formula & space group & case & functional & remark & result & lab value \\
\hline
AuAlS$_{2}$ & I4/mcm & - & HSE06 & - & volume 20 Å³ per atom & - \\
Bi$_{2}$N & R-3m & - & r2SCAN+D3(BJ) & - & lowest optical phonon at the zone centre (negative if imaginary) -169.7 cm⁻¹ & - \\
ordered ZnS$_{0.25}$Se$_{0.75}$ & P3m1 & under 4.5 GPa pressure & Stillinger-Weber (force field) & without LO-TO splitting & highest zone-center phonon 462 cm⁻¹ & - \\
chalcopyrite ZnGeAs2 & I-42d & +3.6% biaxial strain in the (110) plane & PET-OMat-S (machine-learned potential) & - & volume 25 Å³ per atom & unstrained ZnGeAs2 (I-42d): volume 22.40 Å³/atom (diffraction) \\
Ga$_{4}$AlN$_{2}$Sb$_{3}$ & R3m & - & HSE06 & - & density of states within about 0.2 eV of the Fermi level 0.155 states/eV per atom & - \\
SrCaHf2N4 & P4mm & +1.6% biaxial strain in the (001) plane & r²SCAN & - & lattice constant a 4.049 Å; lattice constant c 8.041 Å; density 6.811 g/cm³; mean distance to the nearest neighbour 2.129 Å; shortest distance from Hf to its first shell of neighbours 1.979 Å; longest distance from Hf to its first shell of neighbours 2.166 Å & - \\
Na$_{2}$Rh & Fm-3m & - & optB88-vdW & - & formation energy 0.7 eV per atom & - \\
Ti$_{2}$Rh & I4/mmm & +1% (100) biaxial strain & AM05 & - & density of states within about 0.2 eV of the Fermi level 0.495 states/eV per atom; mean Fermi velocity 3.972 10⁵ m/s; energy relative to the unstrained cell 2.657 meV/atom; mean in-plane stress, positive in tension 2.997 GPa & - \\
K2AcSbTe4 & P2/m & - & r²SCAN & - & lattice constant a 8.129 Å; lattice constant b 4.681 Å; lattice constant c 8.644 Å; density 4.983 g/cm³; mean distance to the nearest neighbour 3.276 Å; β of the conventional cell 108.2 ° & - \\
GaAl$_{5}$P$_{3}$As$_{3}$ & P3m1 & - & PBEsol & - & bulk modulus 79 GPa & - \\
NaAg4Br5 & I4/mmm & -1.6% biaxial strain in the (001) plane & GFN1-xTB (tight binding) & - & energy relative to the unstrained cell 3.440 meV/atom; mean in-plane stress, positive in tension -1.454 GPa & - \\
ordered MgS$_{0.5}$Se$_{0.5}$ & R-3m & +0.5% (0001) biaxial strain & r²SCAN & - & strain normal to the (0001) plane -0.255 % & - \\